Calculated properties

According to DFT-PBEsol, ordered Hg₀.₅Zn₀.₅Se (P3m1) has a volume of 25.6 Å3/atom.

At the DFT (LDA) level, the point defect Ta_Hf (site 1 of 2) in Hf₃Si₃P₈ (Imm2) (on 1 of 6 sublattice sites) shows a ΔE_sub of 0.85 eV.

According to HSE06@PBE, a two-dimensional structure of ordered WSe₁.₅S₀.₅ (Cm) (thickness of 2 layers) has a calculated energy gap of 1.75 eV.

According to PET-MAD-S 1.6+D3(BJ) (machine-learned potential), BiSbTe₃ (Cm) (remark: without LO-TO splitting) has a highest Γ-point phonon frequency of 167 cm-1. In experiments on BiSbTe3 (alloy, R-3m), the highest zone-centre phonon is 155.5 cm⁻¹ (Raman).

At the DFT-r2SCAN level, a TiSiGe(1 0 0) slab (Fdd2) (4.9 Å slab) shows a work function φ of 4.75 eV.

According to DFT-PBEsol, a thortveitite-type In₂Ge₂O₇(1 1 0) slab (5.2 Å slab) has a mean distance to the closest neighbouring atom of 1.826 angstrom, a film thickness (nucleus to nucleus) of 4.429 angstrom and a minimum atomic pair distance r_min of 1.753 angstrom.

At the HSE06@PBE level, InGa3Se2S2 (P3m1) shows a calculated widest band gap in the vicinity of the Fermi level of 1.743 eV and a calculated electronic gap between occupied and empty levels of 1.743 eV.

According to LAK, In₄GaAlAs₂P₄ (Cm) has an alloy formation enthalpy from the Cm parent compounds In₄GaAlAs₆ and In₄GaAlP₆ of 7.623 meV/atom.

At the DFT-PBEsol level, an ordered In₀.₅Al₀.₅P(1 1 0) slab (Pmc2₁) (10.4 Å slab) shows an ionization potential of 5.45 eV.

At the DFT-HSE06 level, a neutral S vacancy in a sheet of TaS2 (under +4% of biaxial strain in its plane, 36-atom cell) (remark: doubtful: the k-mesh, or the interpolation on it, may be too coarse) shows an ionization potential of 5.98 eV.

According to DFT-r2SCAN, a PdNiGaAs(0 1 0) slab (Pmn2₁) (16.9 Å slab) has a mean distance to the closest neighbouring atom of 2.399 angstrom, a film thickness (nucleus to nucleus) of 15.99 angstrom and a minimum atomic pair distance r_min of 2.315 angstrom.

According to DFT-r2SCAN, Al4TaNb3O16 (Immm) has a lattice parameter a of 6.380 angstrom, a unit-cell parameter b of 6.491 angstrom and a lattice constant c of 11.95 angstrom.

At the DFT-PBEsol level, a TiPdGe(10-10) slab (P-62m) (13.2 Å slab) shows a N(E) within ~0.2 eV of EF of 0.537 states/eV per atom.

According to DFT-PBE, GaAl₂BP₄ (Pm) has a volume of 18.4 Å3/atom.

According to HSE06@PBE, the point defect V_Ge[0] (site 1 of 2) in a sheet of GeAsSe (simulation box of 24 atoms) has a calculated widest band gap in the vicinity of the Fermi level of 1.423 eV and a calculated electronic gap between occupied and empty levels of 1.423 eV.

At the DFT-PBEsol level, the point defect Al_P[0] (site 1 of 2) in ordered AlP₀.₆As₀.₄ (I-4m2) (relative to the pure elements, supercell of 50 atoms) shows a formation energy E_f of 4.29 eV.

At the vdW-DF-cx level, a PdAuSn₈(0 1 0) slab (C222) (17.3 Å slab) (remark: doubtful: it includes the strain energy of another functional's geometry) shows a surface energy σ of 0.66 J/m2.

At the PET-OMat-S (machine-learned potential) level, Zr₂TaTiSi₈ (C222) shows a polycrystalline transverse sound velocity of 4.222 km/s and a θD from the mean sound velocity of 556.0 K.

At the DFT-PBEsol level, MnNiCo₂Pd₁₂ (I4/mmm) shows a N(E) within ~0.4 eV of EF of 1.276 states/eV per atom, a spin polarisation of the electronic states near the Fermi level of -40.99 %, a highest spin magnetic moment among all atomic sites of 3.782 μB and an alloy formation enthalpy from the P4/mmm parent compounds MnCoPd₆ and NiCoPd₆ of -0.711 meV/atom.

According to DFT-PBEsol, ordered Mg₀.₅Cd₀.₂₅Zn₀.₂₅O (Pm) has a lattice parameter a of 5.314 angstrom, a unit-cell parameter b of 3.323 angstrom, a lattice constant c of 5.841 angstrom and a β (conventional cell) of 90.42 deg.

At the EAM (force field) level, an AgAl(11-20) slab (R-3m) (7.4 Å slab) shows a surface energy σ of 1.13 J/m2.

According to DFT-PBEsol, the point defect V_Sr[0] in Sr₂TiTaO₆ (P4/mmm) (relative to the pure elements, supercell of 30 atoms) has a formation energy E_f of 3.01 eV.

According to DFT (LDA), SnSiO4 (Cmmm) has a lattice parameter a of 6.218 angstrom, a unit-cell parameter b of 6.372 angstrom, a lattice constant c of 2.931 angstrom, a volumetric mass density of 6.027 g/cc, a mean distance to the closest neighbouring atom of 1.822 angstrom and a mean interatomic distance between silicon and its 6 nearest neighbouring atoms of 1.815 angstrom.

According to HSE06@PBE, the (010) surface of InGaAl2S6 (Cm) (7.4 Å film) has a calculated minimum direct band gap of 1.766 eV.